## MgLu₂SiO₆ [R3̄, rhombohedral]
r2SCAN+rVV10 results
average electron effective mass: 0.43 m₀

## C5H14ClN3 [P21/c], at 2 GPa
DSH results
calculated E_gap: 8.04 eV

## V₂GaC MAX phase, biaxial ε∥ = +2%, (0001) plane
r²SCAN results
εzz (z normal to the (0001) plane): -1.537 %

## YCoZn₄ [F4̄3m, cubic], at 5 gigapascals
r²SCAN results
mean atomic volume: 14.6 A^3/atom

## Ta [Im3̄m, cubic], biaxial ε∥ = -0.5%, (111) plane
HSE results
mean atomic volume: 18.0 A^3/atom
observed: unstrained Ta (Im-3m): volume = 18.01 Å³/atom (diffraction)

## HfPt₂P₂ [P3̄m1, trigonal]
RPA@r2SCAN results
ΔHf: -0.65 eV/atom

## LaSrZn₂Sn₂ [P3̄m1, trigonal]
r²SCAN results
crystal density: 6.006 g/cc
mean distance to the closest neighbouring atom: 2.897 Å
lattice parameter a: 4.558 Å
c-axis lattice parameter: 9.140 Å
average distance from the La site to its 12 nearest neighbors: 3.373 Å

## PbMg₂Se₃ [P2₁/m, monoclinic]
LDA results
remark: doubtful: it includes the strain energy of another functional's geometry
ΔHf: -1.05 eV/atom

## Mn₃Fe₄Co [P2/m, monoclinic]
r²SCAN results
remark: doubtful
density of electronic states g(E) within roughly 0.2 eV on either side of the Fermi level: 0.719 states/eV per atom
spin polarization ratio near the Fermi energy: -2.44 %
maximum atom-resolved spin moment: 2.622 μB

## In₇Te₁₀ [R32, rhombohedral], under biaxial strain of +1.5% in the (0001) plane, other dimensions fixed
MACE-MPA-0 (machine-learned potential) results
total energy per atom referenced to zero strain: 1.469 meV per atom
avg. in-plane stress (+ = tension): 0.387 GPa

## CO₂ [P4₂/mnm, tetragonal]
LAK results
average electron effective mass: 0.67 m₀

## C12H9NOS2 [P21/c], at 1 GPa
rVV10 results
remark: doubtful: the cell isn't fully relaxed
lowest zone-center optical phonon frequency (negative if imaginary): 17.85 cm⁻¹

## C14H8N2 [P21], at 1.5 GPa
rVV10 results
remark: doubtful: two programs disagree under rVV10
directionally averaged hole effective mass (harmonic mean): 2.132 m₀

## Ti₃VC₃N [R3m, rhombohedral]
r2SCAN+D3(BJ) results
mean atomic volume: 9.5 A^3/atom

## C10H8N6 [P21]
rVV10 results
remark: doubtful
average electron effective mass: 7.41 m₀

## La₄Ga₃FeO₁₂ [P1̄, triclinic]
HSE results
remark: doubtful: two programs disagree under PBEsol
calculated E_gap: 3.40 eV